Li2SrBr4 [Pnma] by r²SCAN → average volume per atom 26 Å³/atom
AlSiTe [#166] by r²SCAN → average volume per atom 28 Å³/atom
BiAsTe₃ [#11] by optB86b-vdW → average volume per atom 33 Å³/atom
AuBi₃ [#166] by r²SCAN+rVV10 → average volume per atom 29 Å³/atom
Ag₂CdSiTe₄ [#121] by HSE06+D3 → average volume per atom 30 Å³/atom
PbTe₂ [#164] by optB86b-vdW → average volume per atom 33 Å³/atom
VO₂ [#5] by HSE → average volume per atom 11 Å³/atom [expt.: VO2 (P21/c): volume = 9.84 Å³/atom (diffraction)]
Zn3Al2SeS5 [P1] by HSE → average volume per atom 22 Å³/atom
CdAlAsSe [R3m] by HSE06+D3 → average volume per atom 24 Å³/atom
InAlN2 [Pna21] by r²SCANh → average volume per atom 13 Å³/atom
Na2ZnSe2 [Ibam] by r²SCAN+rVV10 → average volume per atom 23 Å³/atom
CuGaGeTe₄ [#82] by r²SCAN → average volume per atom 30 Å³/atom
BiSiTe₃ [#162] by r²SCAN+rVV10 → average volume per atom 34 Å³/atom
Ce₂ZrO₆ [#164] by r²SCAN+rVV10 → average volume per atom 12 Å³/atom
ScPtCu₂ [#139] by r²SCAN → average volume per atom 14 Å³/atom
Zr₃N [#167] by r²SCAN → average volume per atom 18 Å³/atom
CrV2Te4 [Cm] by r²SCAN → average volume per atom 25 Å³/atom
PuNi₄ [#12] by r²SCAN → average volume per atom 14 Å³/atom [expt.: volume = 13.89 Å³/atom (diffraction)]
LaBi [#225] by r²SCAN → average volume per atom 37 Å³/atom
kilchoanite (Ca₃Si₂O₇) by r²SCAN → average volume per atom 13 Å³/atom [expt.: volume = 13.29 Å³/atom (diffraction)]
K2ThS3 [C2/m] by r²SCAN → average volume per atom 29 Å³/atom
TaNi₅Zn₂ [#139] by GGA-PBEsol → average volume per atom 12 Å³/atom
ordered In₀.₁₂₅Ga₀.₈₇₅N [#8] by r²SCAN+rVV10 → average volume per atom 12 Å³/atom
B1 MnO by r²SCAN → average volume per atom 11 Å³/atom [expt.: volume = 10.99 Å³/atom (diffraction)]